Simulation summary

Task: estimate the DFT (PBEsol) result for Ti4Bi3Sb (space group R3).
Answer: formation enthalpy -0.3 eV/atom

Task: estimate the DFT-LDA result for As1 O1 P1 Ti6 (space group Cm, no. 8).
Answer: DOS near EF (about ±0.4 eV) 0.718 states/eV per atom

Task: estimate the r2SCAN meta-GGA result for Co2 Ni1 Pt1 (space group P4/mmm, no. 123).
Answer: lattice constant a 3.594 angstrom and c-axis lattice parameter 3.729 angstrom

Task: estimate the r2SCAN meta-GGA result for the (010) surface of Na2ZrSe3 (space group C2/m) (12.0 Å film).
Answer: CBM depth below vacuum 4.6 eV

Task: estimate the HISS result for the (100) La1 P2 Rh2 surface (space group I4/mmm, no. 139) (film thickness 8.3 Å) (remark: doubtful: it includes the strain energy of another functional's geometry).
Answer: E_surf 1.5 J/m2

Task: estimate the DD-PBE0 result for Zn(Si) in thortveitite-type Y2Si2O7 (1 of 6 replaced).
Answer: calculated largest energy gap near the Fermi level 3.563 eV, calculated ε(lowest unoccupied) − ε(highest occupied) 3.319 eV, total magnetic moment per cell 2 μ_B and maximum local spin moment 0.839 μ_B

Task: estimate the HSE06+D3(BJ) result for Br(O) (3-fold site) in orthorhombic CuGeO3 (space group Pmma, no. 51) (1 of 18 replaced) (remark: not the ground state).
Answer: calculated largest energy gap near the Fermi level 1.878 eV, calculated ε(lowest unoccupied) − ε(highest occupied) 0.019 eV, total magnetic moment per cell 5 μ_B and maximum local spin moment 0.775 μ_B
When undoped CuGeO3 (orthorhombic chain germanate, Pmma) is measured, the band gap is 3.5 eV (optical absorption).

Q: What does HISS give for the (100) Ag4 Sc1 Y1 surface (space group Cmmm, no. 65) (film thickness 7.6 Å)?
A: The calculated bandgap energy is 0.0 eV.

Q: What does TASK give for the (100) Ir2 Nb1 Sb2 Y1 surface (space group Pmn2_1, no. 31) (film thickness 8.9 Å)?
A: The valence band maximum below the vacuum level is 3.6 eV.

Q: What does DFT (PBEsol) give for a neutral Sn vacancy (site 2 of 2) in a sheet of SnGeSe2 (32-atom cell) (remark: doubtful)?
A: The work function Φ is 4.7 eV.

Q: What does HSE06 hybrid DFT give for Br5 In1 Tl4 (space group I4/m, no. 87)?
A: The cell volume per atom is 38 Å3/atom.

Q: What does r²SCAN+rVV10 give for a neutral Pd-on-Zn antisite (next to 2 Pd and 10 Zn) in PdZn7 (space group Fm-3m) (32-atom cell)?
A: The DOS near EF (about ±0.4 eV) is 0.214 states/eV per atom.